Calculated properties

When the (20-1) surface of SiHSeF (space group Pm) is calculated with r²SCAN+rVV10 (remark: may be polar), the surface energy per unit area is 0.17 J/m².
We ran DFT-HSE06 on BN (space group P-62c, No. 190) and found that its calculated energy band gap is 5.37 eV. As measured, BN (hexagonal, P63/mmc) has a band gap of 6.4 eV (approximate).
We ran HSEsol on CaBe2N2 (space group P21/c, No. 14) and found that its cell volume per atom is 10.7 A^3/atom. In experiments on CaBe2N2 (I4/mcm), the volume is 10.64 Å³/atom (diffraction).
When Cu3Ga5Sb2S6 (space group I-43m, No. 217) is calculated with DFT-r2SCAN, the net magnetization is 0.00 μB/atom.
When Cu3Se2 (space group Imma) is calculated with DFT-r2SCAN, the cell volume per atom is 17.6 A^3/atom. In experiments on Cu3Se2 (P-421m), the volume is 17.54 Å³/atom (diffraction).
When the (100) surface of SrPt5Ge2 (space group Immm) is calculated with DFT-r2SCAN, the surface energy per unit area is 1.19 J/m².
We ran DFT-r2SCAN on a (11-23) slab of CoOs3Si4 (space group R3, No. 146) and found that its surface energy per unit area is 2.16 J/m².
When CuZn9S9I (space group Pmc21, No. 26) is calculated with r²SCAN+rVV10, the net magnetization is 0.00 μB/atom.
We ran r²SCAN+rVV10 on Li3Tl2Cd6InTe4Se8 (space group P2, No. 3) and found that its calculated density is 5.54 g/cm^3, its decomposition energy (negative if stable) is 47 meV atom⁻¹ and its crystal binding energy relative to isolated atoms is 2.84 eV atom⁻¹.
When GaTaMo2Te3 (space group P21/m, No. 11) is calculated with r²SCAN+rVV10, the cell volume per atom is 24.8 A^3/atom.
We ran r²SCAN+rVV10 on Os3AsP5 (space group Pmn21, No. 31) and found that its E_f is -0.54 eV atom⁻¹.
When Y11AgNb3IO28 (space group P2) is calculated with DFT-HSE06, the calculated energy band gap is 2.97 eV.
We ran DFT-r2SCAN on FeVW6Se16 (space group Amm2) and found that its calculated density is 7.89 g/cm^3, its decomposition energy (negative if stable) is 42 meV atom⁻¹, its crystal binding energy relative to isolated atoms is 4.63 eV atom⁻¹ and its total density of states (TDOS) at E_F is 0.05 per eV per atom.
We ran DFT-r2SCAN on LuMgCu (space group P-62m, No. 189) and found that its shear elastic modulus is 25 GPa and its Young modulus is 68 GPa.
We ran r²SCAN+U on Zn4Fe2O7 (space group P2/m) and found that its calculated density is 3.55 g/cm^3 and its decomposition energy (negative if stable) is 136 meV atom⁻¹.
When the (21-31) surface of Ni3Te (space group P63/mmc) is calculated with r²SCAN+rVV10, the surface energy per unit area is 0.83 J/m².